DFT results

Task: estimate the a Pourbaix diagram (r2SCAN, with tabulated energies of ions and oxides) result for layered perovskite Sr2RuO4 (I4/mmm) (pH: 7).
Answer: energy above the Pourbaix hull at pH = 7 and E = 1.23 V 0.43 eV atom⁻¹, dissolved plus gaseous atom fraction on an O- and H-free basis (pH = 7, E = 1.23 V) 67 % and Pilling–Bedworth ratio for the O-containing solids formed at pH 7 and 1.23 V 0.3

Task: estimate the a Pourbaix diagram (r2SCAN, with tabulated energies of ions and oxides) result for In2WO6 (P212121) (pH: 7).
Answer: energy above the Pourbaix hull at pH = 7 and E = 1.23 V 0.06 eV atom⁻¹, dissolved plus gaseous atom fraction on an O- and H-free basis (pH = 7, E = 1.23 V) 33 % and Pilling–Bedworth ratio for the O-containing solids formed at pH 7 and 1.23 V 1.1

Task: estimate the a Pourbaix diagram (r2SCAN, with tabulated energies of ions and oxides) result for tetragonal TiSi15S32 (I-4) (pH: 7).
Answer: energy above the Pourbaix hull at pH = 7 and E = 1.23 V 6.49 eV atom⁻¹, dissolved plus gaseous atom fraction on an O- and H-free basis (pH = 7, E = 1.23 V) 98 % and Pilling–Bedworth ratio for the O-containing solids formed at pH 7 and 1.23 V 0.0

Q: What does a Pourbaix diagram (r2SCAN, with tabulated energies of ions and oxides) give for triclinic Be8Cd8Ge16BiP31 (P1) (pH: 7)?
A: The energy above the Pourbaix hull at pH = 7 and E = 1.23 V is 6.58 eV atom⁻¹, the dissolved plus gaseous atom fraction on an O- and H-free basis (pH = 7, E = 1.23 V) is 78 % and the Pilling–Bedworth ratio for the O-containing solids formed at pH 7 and 1.23 V is 0.5.

Q: What does a Pourbaix diagram (r2SCAN, with tabulated energies of ions and oxides) give for hexagonal Ni3N (P6322) (pH: 7)?
A: The energy above the Pourbaix hull at pH = 7 and E = 1.23 V is 2.15 eV atom⁻¹, the dissolved plus gaseous atom fraction on an O- and H-free basis (pH = 7, E = 1.23 V) is 100 % and the Pilling–Bedworth ratio for the O-containing solids formed at pH 7 and 1.23 V is 0.0.

Q: What does a Pourbaix diagram (r2SCAN, with tabulated energies of ions and oxides) give for rhombohedral Sc8N5 (R-3m) (pH: 7)?
A: The energy above the Pourbaix hull at pH = 7 and E = 1.23 V is 4.57 eV atom⁻¹, the dissolved plus gaseous atom fraction on an O- and H-free basis (pH = 7, E = 1.23 V) is 38 % and the Pilling–Bedworth ratio for the O-containing solids formed at pH 7 and 1.23 V is 1.3.

Task: estimate the a Pourbaix diagram (r2SCAN, with tabulated energies of ions and oxides) result for rhombohedral MnCo3Si4 (R3) (pH: 7).
Answer: energy above the Pourbaix hull at pH = 7 and E = 1.23 V 5.73 eV atom⁻¹, dissolved plus gaseous atom fraction on an O- and H-free basis (pH = 7, E = 1.23 V) 50 % and Pilling–Bedworth ratio for the O-containing solids formed at pH 7 and 1.23 V 1.3

Q: What does a Pourbaix diagram (r2SCAN+U, with tabulated energies of ions and oxides) give for triclinic AgV2O6 (P-1) (pH: 7)?
A: The energy above the Pourbaix hull at pH = 7 and E = 1.23 V is 0.07 eV atom⁻¹, the dissolved plus gaseous atom fraction on an O- and H-free basis (pH = 7, E = 1.23 V) is 100 % and the Pilling–Bedworth ratio for the O-containing solids formed at pH 7 and 1.23 V is 0.0.